DFT results

Al4P2AsSb(11-20) surface (space group P3m1), 8.0 Å film | BEEF-vdW | calculated E_g^dir 1.419 eV
Zr3S3Se2Te (space group Cm), sheet, 1 layer | r²SCAN+D3(BJ) | calculated E_g^dir 0.453 eV
Pt3Te8(0001) surface (space group R-3), 3.6 Å film | HISS (remark: doubtful) | calculated E_g^dir 0.387 eV
AsP (space group R-3m), freestanding sheet, 1 layer | HSE06+D3(BJ) | calculated E_g^dir 2.913 eV; vs measured: bulk P0.5As0.5 (alloy, Cmce): band gap = 0.26 eV (absorption edge from polarised infrared reflection)
Ga3Al2P5(100) surface (space group Imm2), 5.8 Å film | HSE06 | calculated E_g^dir 1.387 eV
ZnWN2 (space group P63/mmc), (11-20) surface, 7.2 Å film | HSE06 | calculated E_g^dir 0.883 eV
Cu2HgGeS3Se(010) surface (space group Cm), 3.9 Å film | HISS | calculated E_g^dir 2.866 eV
Ba2AuP, (110) surface slab, about 8 Å thick (on the ordered crystal's own axes), with As for the outermost P | PBEsol+D3 | calculated E_g^dir 0.294 eV
B4NP2As(010) surface (space group Cm), 6.1 Å film | HSE06 | calculated E_g^dir 2.166 eV
FeP4 (space group C222_1) | HISS | calculated E_g^dir 2.483 eV; vs measured: FeP4 (monoclinic, P21/c): band gap = 0.32 eV (300 K, thermal gap, twice the resistivity activation energy, resistivity vs temperature)
SnSiGe2 (space group Imm2), (110) surface, 7.8 Å film, hydrogen-capped | LDA | calculated E_g^dir 1.615 eV
SnGe(10-10) surface (space group P6_3/mmc), 11.2 Å film, hydrogen-capped | HSE06 | calculated E_g^dir 0.958 eV